{"formula": "HfTi2GeO8", "sg": "Cmm2", "xc": "GAM", "theoretical band gap Eg [eV]": 1.63}
{"formula": "ordered BaCdSi0.25Ge0.75", "sg": "I4mm", "xc": "DFT-PBEsol", "theoretical band gap Eg [eV]": 0.00}
{"formula": "NaLi2F3", "sg": "I4/mmm", "xc": "DD-r²SCANH", "theoretical band gap Eg [eV]": 12.03}
{"formula": "ordered Y2Hf0.5Zr0.5N3", "sg": "C2/m", "xc": "DFT (LDA)", "theoretical band gap Eg [eV]": 0.00}
{"formula": "Zn7S4TeSe2", "sg": "Cm", "xc": "mBEEF", "theoretical band gap Eg [eV]": 1.59}
{"formula": "ordered Sc0.25In0.25Al0.5N", "sg": "P2/m", "xc": "DFT-HSE06", "theoretical band gap Eg [eV]": 3.11}
{"formula": "CaInBr3", "sg": "Cmcm", "xc": "evGW0@PBEsol", "theoretical band gap Eg [eV]": 4.72}
{"formula": "ordered Hf0.25Zr0.5Ti0.25O2", "sg": "P-42m", "case": "-1% biaxial strain in the (100) plane", "xc": "GW (G0W0 from r²SCAN)", "theoretical band gap Eg [eV]": 5.39}
{"formula": "NbVCu2Ge4", "sg": "P4mm", "xc": "OFR2", "theoretical band gap Eg [eV]": 0.00}
{"formula": "SnGe3O4", "sg": "P1", "case": "+2.25% biaxial strain in the (001) plane", "xc": "rVV10", "theoretical band gap Eg [eV]": 1.58}
{"formula": "Cu2CdTiS2Se2", "sg": "Fmm2", "xc": "DFT-HSE06", "theoretical band gap Eg [eV]": 1.56}
{"formula": "Sr8CoIrAu2", "sg": "I4/mmm", "xc": "HSEsol", "theoretical band gap Eg [eV]": 0.00}
{"formula": "ordered SrRu2GeAs0.5P0.5", "sg": "Amm2", "case": "-2% biaxial strain in the (100) plane", "xc": "HSEsol+SOC", "theoretical band gap Eg [eV]": 0.00}
{"formula": "Al2AsSb", "sg": "P3m1", "case": "-1% biaxial strain in the (0001) plane", "xc": "DFT-HSE06", "theoretical band gap Eg [eV]": 1.04}
{"formula": "V3Ni2", "sg": "I4/mmm", "xc": "DFT (LDA)", "theoretical band gap Eg [eV]": 0.00}
{"formula": "BNbO4", "sg": "F-43m", "case": "-1% biaxial strain in the (001) plane", "xc": "DFT-HSE06", "theoretical band gap Eg [eV]": 6.04}
{"formula": "Al5BN6", "sg": "P31m", "case": "+3% uniaxial strain along [0001]", "xc": "DD-RSH-CAM", "theoretical band gap Eg [eV]": 6.57}
{"formula": "ZnO", "sg": "P42/mnm", "case": "+2.4% uniaxial strain along [001], other dimensions held", "xc": "B1WC", "theoretical band gap Eg [eV]": 2.19, "observed": "unstrained ZnO (hexagonal): band gap 3.2 eV (300 K, direct)"}
{"formula": "PbO", "sg": "I4/m", "xc": "rVV10", "theoretical band gap Eg [eV]": 1.34, "observed": "PbO (tetragonal alpha-PbO (litharge), P4/nmm): band gap 1.8 eV (single crystal, reflectivity)"}
{"formula": "Heusler MnCo2Si", "sg": "Fm-3m", "case": "-0.5% biaxial strain in the (001) plane", "xc": "DFT-HSE06", "theoretical band gap Eg [eV]": 0.00, "observed": "unstrained MnCo2Si (full-Heusler, Fm-3m): band gap 0 eV (metallic, no gap)"}
{"formula": "TiGa2Al", "sg": "I-4m2", "case": "on the lattice of ZrGa2Al", "xc": "PBEsol+SOC", "theoretical band gap Eg [eV]": 0.00}
{"formula": "TiPt2Cu", "sg": "I4/mmm", "xc": "DFT-HSE06", "theoretical band gap Eg [eV]": 0.00}
{"formula": "CuHg2BSe4", "sg": "I-4", "xc": "SOGGA11-X", "theoretical band gap Eg [eV]": 2.44}
{"formula": "Ca2SbI", "sg": "R-3m", "xc": "DFT (LDA)", "theoretical band gap Eg [eV]": 0.97}
{"formula": "RbAu2PSe4", "sg": "I222", "case": "at 1.5 GPa", "xc": "DFT (LDA)", "remark": "doubtful: the gap is so narrow that the bands may be crossed or inverted", "theoretical band gap Eg [eV]": 0.05}
{"formula": "CsLiCuAgBr4", "sg": "C2", "xc": "DFT-HSE06", "theoretical band gap Eg [eV]": 3.61}
{"formula": "Sn2Si3C4Ge", "sg": "R3m", "case": "at 4.5 GPa", "xc": "DFT-r2SCAN", "theoretical band gap Eg [eV]": 0.00}
{"formula": "CaHfO3", "sg": "R-3c", "xc": "v2-sregTM", "theoretical band gap Eg [eV]": 4.47}
{"formula": "LaYMo2N6", "sg": "Pm", "case": "-2.4% uniaxial strain along [001]", "xc": "DFT-HSE06", "theoretical band gap Eg [eV]": 2.28}
{"formula": "wurtzite InAs", "xc": "HISS", "theoretical band gap Eg [eV]": 0.84, "observed": "InAs (wurtzite, P63mc): band gap 0.48 eV (nanostructure, 10 K, polarized photocurrent spectroscopy)"}
{"formula": "RuNi8", "sg": "I4/mmm", "xc": "DFT-r2SCAN", "theoretical band gap Eg [eV]": 0.00}
{"formula": "Ag2ZnSnS4", "sg": "I-42m", "xc": "optB88-vdW", "remark": "doubtful: the gap is so narrow that the bands may be crossed or inverted", "theoretical band gap Eg [eV]": 0.12}